Crystal & Symmetry & Case & Theory & Remark & Calculated minimum direct energy gap [eV] & experiment \\
\hline
ordered Cd$_{0.5}$Hg$_{0.5}$Br$_2$ & - & atomically thin sheet & HSE06 & - & 3.249 & - \\
gamma-germanium nitride & - & +0.75% (001) biaxial strain & PBE+D3(BJ) & - & 1.816 & - \\
ordered WTe$_{0.5}$Se$_{1.5}$ & - & atomically thin sheet & HSE06@PBE & - & 2.029 & - \\
ordered In$_{0.5}$Ga$_{0.5}$N & P3m1 & - & GW (G₀W₀@LDA) & - & 0.815 & In0.5Ga0.5N (alloy, wurtzite, P63mc): band gap 1.75 eV (film, 295 K, optical absorption) \\
In3GaP3As & Pmm2 & -1.2% biaxial strain in the (001) plane & PBE+D3(BJ) & - & 0.447 & - \\
GeMg$_2$N$_4$Si & Pc & uniaxially strained by +1.2% along [100] & PBE & - & 3.754 & - \\
ordered AlP$_{0.625}$As$_{0.375}$ & Pm & - & LDA & - & 1.647 & - \\
ordered Zr$_{0.5}$Ti$_{0.5}$Se$_2$ & P2$_1$/m & - & HSE06 & - & 0.933 & - \\
MoS$_2$Se$_2$W & Pm & -4.5% biaxial (001) strain at constant perpendicular cell length & GW (G₀W₀@PBE) & doubtful & 1.491 & MoS2Se2W (alloy, P63/mmc): optical gap 1.74 eV (nanostructure, UV-Vis absorbance) \\
ordered Rb$_{0.4}$K$_{0.6}$Cl & C2/m & - & HSE06 & - & 6.557 & - \\
F$_2$HIn & P4/mmm & +3% (001) biaxial strain & r2SCAN & - & 2.505 & - \\
ordered BeI$_{1.25}$Br$_{0.75}$ & P1 & -1.5% biaxial (001) strain at constant perpendicular cell length & revPBE+D3(BJ) & - & 4.496 & - \\
ordered Si$_{0.5}$Ge$_{0.5}$ & I-4m2 & -2.4% (001) biaxial strain & GW (G₀W₀@PBE) & - & 1.157 & - \\
ScAlO$_3$ (scandium aluminate) & R32 & - & LDA & - & 4.332 & - \\
Bi2TeSe & P3m1 & -1.5% uniaxial strain along [1-100] & GW (G₀W₀@PBE) & doubtful: the step to a band edge, which was taken from another method's bands, may not hold here & 0.360 & - \\
CaHF & F-43m & on the lattice of CdHF & PBE & - & 5.129 & - \\
GeO$_8$PbSi$_2$ & P3m1 & - & HSE06@PBE & - & 3.220 & - \\
HfO$_8$TiZr$_2$ & Cmm2 & -4.5% (001) biaxial strain & mBJ & - & 3.845 & - \\
ordered Mg$_{0.5}$Zn$_{0.5}$O & Pmn2$_1$ & - & LDA (VWN) & - & 1.744 & Mg0.5Zn0.5O (alloy, P63mc): band gap 4.5 eV (film) \\
HInO$_2$ & Pmn2$_1$ & - & GW (G₀W₀@PBE) & - & 3.018 & optical gap 3.7 eV (at an unstated temperature, by diffuse reflectance, on a powder) \\
ordered Ga$_{0.5}$Al$_{0.5}$N & P3m1 & - & PBE0 & - & 4.665 & - \\
ordered Ge$_{0.5}$Si$_{0.5}$O$_2$ & P6$_3$mc & - & PBE & - & 4.245 & - \\
Ge$_2$N$_4$Si & R3m & +3% (11-20) biaxial strain & PBEsol & - & 1.496 & - \\
ordered Hf$_{0.5}$Zr$_{0.5}$O$_2$ & Pmmn & [100]–[001] shear strain: +4.5% & mBJ & - & 5.302 & - \\